crystal; symmetry; system; method; remark; result; lab value
tetragonal Hg1212; #123; (001) slab, terminated by Hg over O, from the bulk band edges; HSE06; -; E_vac − E_VBM 5.01 eV; -
orthorhombic Cu2CdSiTe2S2; #42; missing Cd atom; HSE06; -; "acceptor ionization energy (0/-) 0.05 eV; trap depth Ec − Et (0/-) 1.12 eV; trap level Et − Ev (-/2-) 0.21 eV; trap depth Ec − Et (-/2-) 0.96 eV"; -
indium monophosphide; -; Be-for-In substitution adjacent to a N-for-P substitution; r2SCAN; -; trap level Et − Ev (2+/-) -0.17 eV; -
tetragonal AgCuIn2Te4; #82; (110) slab, terminated by Te over AgIn, from the bulk band edges; r2SCAN+rVV10; -; conduction band minimum below the vacuum level 4.50 eV; -
columbite-type zinc metavanadate; -; Ni-for-Zn substitution; r2SCAN with HSE06 band edges; -; free-to-bound emission linewidth at room temperature (electron capture in charge state +1) 0.53 eV; -
CeHf3O8; P-1; O vacancy, site 2i at 0.07 0.98 0.62; r2SCAN with HSE06 band edges; further charges may be stable; "zero-phonon transition energy for hole capture by the q = +1 defect 2.71 eV; Franck–Condon shift for hole capture at charge +1 0.33 eV; average phonon energy ⟨ħω⟩ for hole trapping at a defect of charge +1 72 meV; lower-bound estimate of the Huang–Rhys parameter S for hole trapping in charge state +1 4.6; classical activation barrier to radiationless hole capture at a centre of charge +1 4.25 eV; luminescence peak if a centre of charge +1 captures a hole radiatively 2.38 eV"; -
monoclinic Mn2Sn3O8; #12; (100) slab, terminated by Mn over 2 O; r2SCAN+U; -; specific surface energy 0.53 J m⁻²; -
cubic ordered In0.75Al0.25P; #215; H interstitial, Δμ at the growth limit of lowest defect ΔHf; r2SCAN with HSE06 band edges; -; formation energy (EF = Eg/2) 1.79 eV; -
orthorhombic Ga4Al5; #65; (110) slab, terminated by GaAl2 over Ga; r2SCAN; -; E_vac − EF 4.05 eV; -
tetragonal CaMnSn; #129; (100) slab, terminated by CaMnSn over CaMnSn, from the bulk band edges; HSE06; -; E_vac − E_VBM 3.76 eV; -
orthorhombic Ba2LaAlTe5; #36; (100) slab, terminated by Ba2LaAlTe5 over Ba2LaAlTe5, from the bulk band edges; HSE06; -; conduction band minimum below the vacuum level 3.28 eV; -
orthorhombic Sr5Al2Sb6; #62; H interstitial, Δμ at the growth limit of lowest defect ΔHf; r2SCAN+rVV10 with HSE06 band edges; further charges may be stable; formation energy (EF = Eg/2) 1.14 eV; -
zincblende Si0.5Ge0.5; -; P-for-Ge substitution adjacent to the H interstitial, ordered alloy structure; HSE06; -; "pair binding energy for Fermi energy at the valence band edge (energy released on pairing) -0.14 eV; pair binding energy for Fermi energy at mid-gap (energy released on pairing) 0.85 eV; pair binding energy for Fermi energy at the conduction band edge (energy released on pairing) 0.85 eV; pair binding energy for neutral defects (energy released on pairing) 1.76 eV"; -
NaPr(SeO4)2; P-1; interstitial O; HSE06; 4f levels left out; "trap level Et − Ev (-/2-) 3.30 eV; trap depth Ec − Et (-/2-) 2.48 eV"; -
hexagonal LaGaBi2; #191; neutral missing Bi atom, 1b position, fractional coordinates (0, 0, 0.5), bismuth-rich conditions; r2SCAN+rVV10; -; formation enthalpy 0.82 eV; -
InGaAs2; I-42d; Ga vacancy; r2SCAN+rVV10 with HSE06 band edges; -; "trap level Et − Ev (2-/3-) 0.71 eV; trap depth Ec − Et (2-/3-) 0.15 eV"; -
orthorhombic Li2(OH)I; #62; Ho-for-Li substitution; HSE06; 4f levels left out; "trap level Et − Ev (2+/+) 3.51 eV; trap depth Ec − Et (2+/+) 1.94 eV; trap level Et − Ev (+/0) 4.52 eV; donor ionization energy (+/0) 0.93 eV; acceptor ionization energy (0/-) 5.23 eV; trap depth Ec − Et (0/-) 0.22 eV"; -
monoclinic Sr3MoO6; #14; (10-1) slab, terminated by O over O, O and Sr; r2SCAN; -; specific surface energy 0.89 J m⁻²; -
BaSi2O5; Pnma; (100) surface, ending in Ba over 2 O; r2SCAN; -; Δz of surface Ba (positive away from the slab center) -0.29 Å; -
Pr2Pd2In; P4/mbm; neutral Pr vacancy, Pr-rich; r2SCAN; -; "unrelaxed formation energy E_f 3.48 eV; change in total magnetization ΔM (4f moments not counted) 0.0 μB"; -
La2CuS4; P21/c; (001) surface, ending in S over Cu, from the bulk band edges; HSE06; -; conduction band minimum below the vacuum level 3.80 eV; -
tetragonal Ag3CuIn4Te8; #81; (101) slab, terminated by Te over Te, 2 In, Te, Te and 2 In, from the bulk band edges; r2SCAN+rVV10; -; conduction band minimum below the vacuum level 4.61 eV; -
Ba2TiS4; Pnma; (001) surface, ending in Ba over 2 S; r2SCAN+rVV10; -; isotropic surface stress f (tensile positive) 0.1 N/m; -
fluorite calcium difluoride; -; Na-for-Ca substitution adjacent to an Y-for-Ca substitution; r2SCAN; the host may rearrange around Na_Ca–Y_Ca(-2); trap level Et − Ev (0/2-) 8.08 eV; -
BiMnO3; Pnma; Bi and Mn on each other's sites, charge: 0; r2SCAN+U; -; swap energy ΔE_swap for two nearby atoms 1.92 eV; -
tetragonal CaSc4Pd5; #123; (001) slab, terminated by half a layer of Ca over Pd; r2SCAN; -; E_vac − EF 2.25 eV; -
2H-moly disulfide; -; N-for-S substitution adjacent to a missing Mo atom; r2SCAN; "the host may rearrange around N_S–v_Mo(-3); N_S–v_Mo(-3) may not be converged; N_S–v_Mo can rearrange into a lower defect"; pair binding energy for (N_S–v_Mo)^{3-} formed from N_S^{-} + v_Mo^{2-} (energy released on pairing) -0.60 eV; -
tetragonal ordered Zr0.75Ti0.25O2; #121; Eu-for-Zr substitution, at (0, 0, 0), Wyckoff 2a; r2SCAN with HSE06 band edges; -; "acceptor ionization energy (0/-) 0.12 eV; trap depth Ec − Et (0/-) 5.01 eV; trap level Et − Ev (-/2-) 3.65 eV; trap depth Ec − Et (-/2-) 1.47 eV"; -
monoclinic lanthanum fluoride molybdate; #12; (001) slab, terminated by O over Mo, from the bulk band edges; HSE06; -; conduction band minimum below the vacuum level 4.41 eV; -
B2 TiRu; -; -; r2SCAN; -; formation enthalpy -0.84 eV per atom; formation enthalpy = -154 kJ/mol, or -0.798 eV per atom (by calorimetry)
monoclinic La2Ni2Al; #15; (001) slab, terminated by half a layer of Ni over La; r2SCAN; -; Δz of surface Ni (positive away from the slab center) -0.46 Å; -
4H-carborundum; #186; Sr-for-Si substitution, at (0, 0, 0), Wyckoff 2a; DD-RSH-CAM; -; free-to-bound emission linewidth at room temperature (electron capture in charge state 0) 0.41 eV; -